| formula | space group | theory | mean atomic volume [A^3/atom] | experiment |
|---|---|---|---|---|
| hexagonal Sn2KAsBr2 | P-6m2 | PET-OMAD-S (machine-learned potential) | 29.9 | - |
| SnSiGe2 | P-4m2 | PBEsol | 24.6 | - |
| BiSb3 | Fm-3m | PBEsol | 27.1 | - |
| orthorhombic Al4As3Sb | Amm2 | SCAN | 24.4 | - |
| monoclinic SnTiSSe3 | Pm | LDA | 22.3 | - |
| rhombohedral Ta2AgLiO6 | R32 | r2SCAN | 11.5 | - |
| Ga3Al2As2Sb3 | R3m | PET-MAD-S 1.6 (machine-learned potential) | 26.4 | - |
| face-centered cubic iridium | - | PET-OMAD-S (machine-learned potential) | 14.0 | volume 14.15 Å³/atom (diffraction) |
| CaCu5-type LaNi5 | P6/mmm | MACE-MPA-0 (machine-learned potential) | 14.4 | volume 14.42 Å³/atom (diffraction) |
| tetragonal ScTaO4 (scandium tantalate) | I-4m2 | AM05 | 13.2 | - |
| orthorhombic Zn2Be2Se3Te | Pmm2 | PBE | 21.7 | - |
| monoclinic Al3Ga2As2SbP2 | Cm | LDA | 22.4 | - |